Fe3Co (Cmmm, No. 65)
functional: LDA (VWN)
magnetization M: 2.03 μB/atom
experimental value: Fe0.75Co0.25 (alloy, Im-3m): saturation moment per atom 2.45 μB (magnetization)

YAl3N4 (Cmmm, No. 65), -1.5% biaxial strain in the (001) plane
functional: GGA-PBE
unit-cell parameter a: 6.048 Å
lattice parameter b: 8.443 Å
lattice parameter c: 3.104 Å
mass per unit volume: 4.732 g/cc
mean distance to the closest neighbouring atom: 2.067 Å
minimum first-shell distance around Al: 1.975 Å

Ce3Hg (I4/mmm, No. 139)
functional: LDA
DOS near E_F (about ±0.2 eV): 3.745 states/eV per atom
mean carrier speed at the Fermi energy: 1.471 10⁵ m/s
largest atomic spin magnetic moment: 0.000 μB

MgAl2HfO6 (Pmma, No. 51), Pmma order with 33% unlike pairs
functional: GGA-PBE
ΔE relative to the Imm2 configuration: 32.67 meV/atom